First-principles data

MgCaGe (#216) / GW (G0W0 from PBE) / calculated band gap 1.05 eV
Sn2AuCu5 (#38), under biaxial strain of +1% in the (010) plane, other dimensions fixed / DFT-LDA / density of states within about 0.2 eV of the Fermi level 0.251 states/eV per atom
cubic K2SnBr6 (Fm-3m), -0.8% biaxial strain in the (001) plane / r2SCAN meta-GGA / volume 33.2 Å³/atom
K2TaNbO6 (P4/mmm), +1.2% shear strain between [100] and [001] / r2SCAN+rVV10 (remark: doubtful) / hole mass (harmonic mean over directions) 1.616 m_e
AgCo (#166), +0.75% uniaxial strain parallel to [0001] / GGA-PBEsol / volume 13.8 Å³/atom
TiSi2O6 (#21), +1% (001) biaxial strain / GGA-PBE / volume 16.3 Å³/atom
AlInMgO4 (#160) / GGA-PBEsol / lattice constant a 3.284 Å / lattice constant c 25.16 Å / density 4.876 g/cm³ / mean distance to the nearest neighbour 1.944 Å / shortest distance from O to its first shell of neighbours 1.858 Å / longest distance from O to its first shell of neighbours 2.178 Å
Ge2SbNbO6 (#38) / PBE0 / calculated band gap 3.16 eV
NiAs-type FeS (#194), in the FeSe lattice / MS2 / net moment 1.78 μB/atom
Ni2TmSi2 (#139) / GGA-PBE (remark: doubtful) / density of states within about 0.2 eV of the Fermi level 2.493 states/eV per atom / spin polarisation near the Fermi level -72.83 %
VAgK2S4 (#70) / GGA-PBE / calculated smallest direct gap 1.409 eV
SiO2 (#119) / MACE-MPA-0 (machine-learned potential) / volume 21.4 Å³/atom; vs expt.: SiO2 (P3221): volume 12.56 Å³/atom (diffraction)
ordered Mg0.5Zn0.5O (#156) / PBE0@PBE / calculated smallest direct gap 4.235 eV; vs expt.: Mg0.5Zn0.5O (alloy, P63mc): band gap 4.5 eV (film)
GeSb2Se4 (#119), external pressure of 4 GPa / PW91 / calculated band gap 0.00 eV
Sc2Se3 (#166) / PBE+D3(BJ) / elastic constant C13 15.59 GPa / elastic constant C33 54.35 GPa / elastic constant C44 13.61 GPa / Poisson's ratio (Hill average) 0.249
Ga3As2Sb (C222) / PET-OMat-S (machine-learned potential) / volume 25.8 Å³/atom